Calculated properties

DFT-r2SCAN run on NaPbNdRhO₆ in P2₁, no. 4 finished: volume = 13 Å³ per atom
DFT-r2SCAN run on V₂Si in I4/mcm, no. 140 finished: density = 5.49 g/cm³, cohesive energy = 5.14 eV/atom, states at Fermi level = 0.824 per eV per atom [experimental value: V2Si (phase not stated): density 5.48 g/cm³ (288 to 298 K)]
r2SCAN+U run on Mn₂Rh₂S₅ in P3m1, no. 156 finished: density = 4.86 g/cm³, energy above competing phases = 32 meV/atom
r2SCAN+U run on RbFeSiO4 in Pna21 finished: largest atomic moment = 3.79 μB, magnetisation = 0.00 T, lead of parallel spins over the best other order = -11 meV per magnetic atom
DFT-r2SCAN run on MnCo₂Ir in P4/mmm, no. 123 finished: volume = 13 Å³ per atom
r2SCAN+U run on Mg₃VO₄ in P4/mmm, no. 123 finished: density = 4.09 g/cm³, energy above competing phases = 11 meV/atom
r2SCAN+rVV10 run on CoAu2Mo2Te5 in P21/m finished: density = 9.23 g/cm³, energy above competing phases = 51 meV/atom, states at Fermi level = 0.14 per eV per atom
r2SCAN+rVV10 run on Cu₂MnV₃S₈ in R3̄m, no. 166 finished: density = 4.15 g/cm³, energy above competing phases = -10 meV/atom, cohesive energy = 4.63 eV/atom, states at Fermi level = 0.40 per eV per atom
r2SCAN+U run on BaPbCr2O5 in Pnma finished: volume = 13 Å³ per atom
DFT-HSE06 run on Cd₃IrO₆ in Ia3̄, no. 206 finished: calculated least direct gap = 1.67 eV
r2SCAN+rVV10 run on SrCa₃Pb₂Sn₂Po₆Te₂(010) slab in Fmmm, no. 69 finished: surface energy = 0.4 J/m²
DFT-r2SCAN run on TiW₄Si₃(001) slab in I4/mcm, no. 140 finished: surface energy = 2.4 J/m²
vdW-DF-cx run on Zn2NI in Pnma finished: volume = 19 Å³ per atom
DFT-r2SCAN run on MnPdGe₂ in C2/m, no. 12 finished: volume = 16 Å³ per atom
r2SCAN+rVV10 run on CsZr₃F₁₃(101̄4) slab in R3̄m, no. 166 finished: surface energy = 0.3 J/m²
DFT-r2SCAN run on Li₂CdSnGe(011) slab in Imma, no. 74 finished: surface energy = 0.4 J/m²
r2SCAN+rVV10 run on Re(NH₃)₂O(OH)₂·2H₂O in P2₁/c, no. 14 finished: formation energy = -0.9 eV per atom
DFT-HSE06 run on CsMg(BF₄)₃ in R3c, no. 161 finished: calculated band gap = 10.3 eV
r2SCAN+rVV10 run on zinc-blende BeS in F-43m finished: bulk modulus = 99 GPa [experimental value: bulk modulus 105 GPa]
DFT-r2SCAN run on ZrNbMoN₅ in Cmc2₁, no. 36 finished: calculated least direct gap = 1.33 eV
DFT-r2SCAN run on Mn₃Ni₃N₂ in C2, no. 5 finished: shear modulus = 63 GPa, Young's modulus = 162 GPa
DFT-r2SCAN run on Cr₄Si₃ in P2/m, no. 10 finished: volume = 12 Å³ per atom
r2SCAN+rVV10 run on PtSn3O5 in C2/c finished: volume = 13 Å³ per atom
DFT-r2SCAN run on Zr₅GaBi in Pnma, no. 62 finished: formation energy = -0.4 eV per atom